First-principles data

Formula, Symmetry, System, Functional, Remark, Formation energy [eV/atom], observed
δ-tantalum nitride, Fm-3m, -, "PET-OMat (a learned potential that was trained on PBE), at its own relaxed structure and not DFT's", -, -0.8, "TaN (hexagonal): formation enthalpy -251 kJ/mol, or -1.3 eV/atom (298 K)"
Cu2ZnSnS4, I-4, -, DFT (r2SCAN), -, -0.6, "formation enthalpy -468 kJ/mol (at 298 K, by reaction calorimetry from simple sulphides)"
Li2WO3(TeO3), P21/c, -, B3LYP, -, -2.0, -
chalcopyrite cadmium tin arsenide, I-42d, -, LAK, -, -0.2, formation enthalpy -60.7 kJ/mol
3R-zirconium dichloride, R3m, -, DFT-PBEsol, -, -1.8, "ZrCl2 (phase not stated): formation enthalpy -120 kcal/mol (single crystal, 298.15 K)"
BaDy2CuO5, Pnma, -, r2SCANh, -, -3.0, -
V5Si3, I4/mcm, -, "MACE-MPA-0 (a learned potential that was trained on PBE), at its own relaxed structure and not DFT's", -, -0.6, formation enthalpy -395 kJ/mol
ZrAu2, I4/mmm, -, HSEsol, -, -0.6, -
α-germanium selenide, Pnma, -, B3LYP, it relaxed far from the starting structure, -0.2, "formation enthalpy -50.3 kJ/mol, or -0.261 eV/atom (298.15 K, fluorine combustion calorimetry)"
thallium vanadium sulfide (Tl3VS4), I-43m, -, vdW-DF2, -, -0.8, -
Gd3Ga5O12, Ia-3d, -, DFT-PBE, -, -2.5, -
BiCu3S3, P212121, -, revPBE, -, -0.2, "formation enthalpy -210 kJ/mol, or -0.311 eV per atom (at 298 K, by electromotive force measurements)"
B1 chromium nitride, -, -, r2SCAN+D3, -, -0.9, formation enthalpy -29.8 kcal/mol (298 K)
cubic tin telluride, -, -, HSEsol, -, -0.3, "formation enthalpy -61.2 kJ/mol (NaCl structure (B1), 298 K)"
ordered Ba0.6Sr0.4TiO3, C2/m, -, revTPSS, -, -3.2, -
delafossite cuprous chromite, -, -, rVV10, -, -1.6, "formation enthalpy -670.8 kJ/mol (delafossite 3R, powder, 298 K, third-law analysis of literature emf data with measured heat capacity)"
sodium trititanate (Na2Ti3O7), P21/m, -, BLYP, -, -2.9, formation enthalpy -3489.5 kJ/mol (298 K)
Ni2MnGa, Fm-3m, -, DFT (r2SCAN), -, -0.4, "formation enthalpy -119.2 kJ/mol (298 K, direct reaction calorimetry)"
EuIrGe3, I4mm, -, HSE06+D3, -, -0.7, -
AuI, P42/ncm, -, BLYP, it relaxed far from the starting structure, -0.2, "formation enthalpy 0 eV/atom (powder, 298.15 K, evaluated thermochemical table)"
Fe2P-type Pd2Ge, -, -, "PET-MAD (a learned potential that was trained on r2SCAN), at its own relaxed structure and not DFT's", -, -0.5, -
Bi6Cu3S10I, Pnma, -, optB86b-vdW, -, -0.4, -
defect chalcopyrite zinc indium telluride, -, -, hybrid DFT (HSE06), -, -0.5, -
BaPd(IO3)4, P1, -, "r2SCAN, corrected for spin-orbit coupling", -, -0.7, -
η-TiNi3, P63/mmc, single point on the r2SCAN geometry, RPA, from hcp Ti, -0.4, "formation enthalpy -139.3 kJ/mol (hexagonal, 298 K)"
Nd2Zr2O7, Fd-3m, -, vdW-DF2, -, -3.8, formation enthalpy -967.24 kcal/mol (298 K)
A-type Pr2O3, P-3m1, -, B3LYP, -, -3.6, "formation enthalpy -1820 kJ/mol (A-type hexagonal, 298 K)"
Hf3Ge2, P4/mbm, -, "HSE06, corrected for spin-orbit coupling", -, -0.8, -
α-Sr3(PO4)2, R-3m, -, LAK, -, -3.2, formation enthalpy -980 kcal/mol (298 K)
YbCd6, I23, -, "r2SCAN+rVV10, corrected for spin-orbit coupling", -, -0.2, -
beta-potassium chromate, -, -, optB86b-vdW, -, -2.2, formation enthalpy -1403.7 kJ/mol (298 K)
OsO4, C2/c, -, vdW-DF2, -, -1.3, "formation enthalpy -94.2 kcal/mol (yellow, 298 K)"